{"formula": "tetragonal CdZnS₂", "sg": "P4̄m2, no. 115", "xc": "DFT-r2SCAN", "ΔHf [eV per atom]": -0.88}
{"formula": "Ag2Te4O11", "sg": "P-1", "xc": "DFT-HSE06", "net magnetization [μB per atom]": 0.00}
{"formula": "BaFe2Al9", "sg": "P6/mmm", "case": "(30-31) surface", "xc": "DFT-r2SCAN", "specific surface energy [J/m2]": 1.32}
{"formula": "tetragonal DyScSb", "sg": "P4/nmm, no. 129", "xc": "r2SCAN+rVV10", "ΔHf [eV per atom]": -1.02}
{"formula": "trigonal Li₂Pb₂S₃", "sg": "P3̄m1, no. 164", "xc": "r2SCAN+rVV10", "net magnetization [μB per atom]": 0.00}
{"formula": "tetragonal Gd₂Hg", "sg": "I4/mmm, no. 139", "xc": "DFT-r2SCAN", "density [g/cm³]": 9.98, "signed distance to the hull of all other phases (positive above) [meV per atom]": -49, "cohesive energy Ec [eV per atom]": 3.25, "D(EF) [per eV per atom]": 0.59}
{"formula": "Hf3Ni5", "sg": "Cmcm", "case": "(100) surface, no spin", "xc": "DFT-r2SCAN", "specific surface energy [J/m2]": 2.17}
{"formula": "monoclinic BaRu₃O₉", "sg": "P2₁/m, no. 11", "xc": "DFT-r2SCAN", "net magnetization [μB per atom]": 0.00}
{"formula": "orthorhombic LaAsTe", "sg": "Pnma, no. 62", "xc": "DFT-r2SCAN", "shear modulus μ [GPa]": 37, "Young's modulus [GPa]": 92}
{"formula": "orthorhombic BiMg₂O₂(PO₄)", "sg": "Cmcm, no. 63", "xc": "DD-r2SCANH with spin-orbit coupling", "minimum direct energy gap less the fundamental gap with the dielectric-dependent hybrid DD-r²SCANH [eV]": 0.00}
{"formula": "orthorhombic Y₂ZnTe", "sg": "Cmcm, no. 63", "xc": "DFT-r2SCAN", "remark": "the magnetic order is undecided", "maximum atomic magnetic moment μ_max [μB]": 0.10, "μ_0M_s [T]": 0.05, "magnitude of the spin polarization at the Fermi level [%]": 15, "energy advantage of parallel spin alignment over the best alternative arrangement [meV per magnetic atom]": 2}
{"formula": "tetragonal SrAg₂Sn₂", "sg": "I4/mmm, no. 139", "case": "(101) surface plane", "xc": "r2SCAN+rVV10", "specific surface energy [J/m2]": 0.89}
{"formula": "ScVO3", "sg": "Pnma", "xc": "DFT-HSE06", "computed band gap [eV]": 2.71}
{"formula": "rhombohedral Sc₈Ti₉PtB₃₆", "sg": "R3̄m, no. 166", "case": "(0001) surface plane", "xc": "DFT-r2SCAN", "specific surface energy [J/m2]": 3.10}
{"formula": "tetragonal MnCo₂Ga₃", "sg": "P4/mmm, no. 123", "case": "(111) surface plane", "xc": "DFT-r2SCAN", "specific surface energy [J/m2]": 1.60}
{"formula": "orthorhombic Sc₃Ir₄Al", "sg": "Pmmm, no. 47", "case": "(112) surface plane", "xc": "DFT-r2SCAN", "specific surface energy [J/m2]": 2.04}
{"formula": "Ta2VC3", "sg": "C2/m", "xc": "DFT-PBEsol", "mean atomic volume [Å^3/atom]": 10.3}
{"formula": "m-zirconia", "case": "Sc substitutional on Zr", "xc": "r2SCAN, against HSE06's band edges", "donor transition level below the conduction band minimum [eV]": 4.33, "acceptor ionization energy ΔEA from the valence band edge [eV]": 0.88, "deepest defect level measured from the nearest band edge [eV]": 0.88, "defect luminescence band maximum [eV]": 3.41, "classical energy barrier to non-radiative capture at the defect [eV]": 2.82}
{"formula": "NaB6", "sg": "Pm-3m", "case": "(111) surface", "xc": "DFT-r2SCAN", "specific surface energy [J/m2]": 1.55}
{"formula": "tetragonal ZnIn₂SnAs₄", "sg": "I4̄2m, no. 121", "xc": "r2SCAN+rVV10", "shear modulus μ [GPa]": 32, "Young's modulus [GPa]": 81}
{"formula": "hexagonal ScVB₄", "sg": "P6/mmm, no. 191", "xc": "DFT-r2SCAN", "shear modulus μ [GPa]": 247, "Young's modulus [GPa]": 551}
{"formula": "tetragonal Ag₃SnSe₄", "sg": "I4̄2m, no. 121", "xc": "r2SCAN+rVV10", "elongation of the equilibrium crystal habit": 1, "equilibrium morphology flatness": 1.05, "area fraction of the dominant facet family in the Wulff shape [%]": 42, "mean surface energy of the equilibrium morphology [J/m2]": 0.428, "formation energy of a 5 nm nanoparticle [eV per atom]": -0.104, "sphericity Ψ of the equilibrium particle shape": 0.96}
{"formula": "orthorhombic Fe₃Pt₄Al", "sg": "Pmmm, no. 47", "xc": "DFT-r2SCAN", "ΔHf [eV per atom]": -0.51}
{"formula": "triclinic TaCuGe₂₄Si₃₂P₆", "sg": "P1, no. 1", "xc": "DFT-r2SCAN", "B0 [GPa]": 84}
{"formula": "orthorhombic indium monosulfide", "sg": "Pnnm, no. 58", "case": "Cd substitutional on In", "xc": "the study of a defect (r2SCAN, against HSE06's band edges, with one trapped carrier's self-interaction removed)", "ΔHf of the defect at EF = E_VBM + Eg/2 in its most favorable growth limit [eV]": 0.85}
{"formula": "trigonal SbTe", "sg": "P3̄m1, no. 164", "case": "(0001) surface plane", "xc": "r2SCAN+rVV10", "specific surface energy [J/m2]": 0.17}
{"formula": "cubic magnesium oxide", "sg": "F4̄3m, no. 216", "xc": "r2SCAN+rVV10", "mean atomic volume [Å^3/atom]": 11.8, "measured": "MgO (Fm-3m): volume 9.35 Å³/atom (300 K, diffraction)"}
{"formula": "cubic NbGe", "sg": "P2₁3, no. 198", "case": "(100) surface plane", "xc": "DFT-PBEsol", "E_vac − EF [eV]": 4.14}
{"formula": "triclinic Ba₁₇HgCr₁₂S₃₆", "sg": "P1, no. 1", "xc": "DFT-HSE06", "remark": "the magnetic order is undecided", "net magnetization [μB per atom]": 0.00}
{"formula": "TlGa15Ge8S8", "sg": "C2", "xc": "r2SCANh", "ΔHf [eV per atom]": -0.36}
{"formula": "monoclinic Ag₂Al₂Te₃S", "sg": "C2, no. 5", "xc": "DFT-r2SCAN", "net magnetization [μB per atom]": 0.00}
{"formula": "tetragonal Cu₂AlBS₄", "sg": "I4̄, no. 82", "xc": "DFT-HSE06", "computed band gap [eV]": 3.02}